Calculated properties

1. NiPt4Cu3 (I4/mmm): DFT-r2SCAN V/N 13.4 Å³ per atom
2. MnTaTe2 (Cmce): r2SCAN+rVV10 V/N 24.1 Å³ per atom
3. TaCe8S17 (C2/m): DFT-r2SCAN V/N 23.3 Å³ per atom
4. In (I41/acd): DFT-r2SCAN V/N 27.3 Å³ per atom; vs lab value: In (I4/mmm): volume = 26.02 Å³/atom (diffraction)